Cs$_3$CuO [P6$_3$/mmc, hexagonal] by AM05 → volume 40.7 Å³/atom
CdZnF4 [Cmmm] by PBE+U → theoretical smallest direct gap 3.673 eV
Ge2SbScTe5 [P3m1], -1% uniaxial strain along [1-100] by rev-vdW-DF2 → lattice constant a 4.185 Å, lattice constant c 17.11 Å, density 6.040 g/cm³, mean distance to the nearest neighbour 2.919 Å, shortest distance from Ge to its first shell of neighbours 2.892 Å, longest distance from Ge to its first shell of neighbours 3.095 Å
ordered Ta$_{0.25}$Nb$_{0.75}$P [P3m1, trigonal] by DFT-r2SCAN (remark: doubtful) → density of states within about 0.2 eV of the Fermi level 0.406 states/eV per atom
WMoS$_2$Te$_2$, sheet by DFT-PBEsol (remark: doubtful) → ionization potential 5.04 eV
ordered Ga$_{0.75}$Al$_{0.25}$ [P4/mmm, tetragonal] by PET-OMAD-S (machine-learned potential) → volume 17.2 Å³/atom
layered hexagonal AlN [P63/mmc], started as P63/mmc by DFT-PBE (remark: doubtful) → static dielectric constant 29.1 [expt.: AlN (P63mc): static permittivity 8.9 (at 1 GHz)]
ordered W$_{0.5}$Mo$_{0.5}$Te$_2$ [P$\bar{6}$m2, hexagonal] by r2SCAN+rVV10 (remark: doubtful: two programs disagree under rev-vdW-DF2) → hole mass (harmonic mean over directions) 1.291 m_e
AuAsP$_2$Se$_7$ [C2, monoclinic] by DFT-PBEsol → volume 26.5 Å³/atom
Ir (iridium) [Fd$\bar{3}$m, cubic] by GFN1-xTB (tight binding) → volume 16.3 Å³/atom [expt.: Ir (Fm-3m): volume 14.15 Å³/atom (diffraction)]
Pb$_3$Se$_2$Te [P$\bar{6}$m2, hexagonal] by DFT-PBEsol → hole mass (harmonic mean over directions) 0.233 m_e
pyrochlore gadolinium stannate, under biaxial strain of -1.5% in the (001) plane by PET-OMat-S (machine-learned potential) → volume 13.2 Å³/atom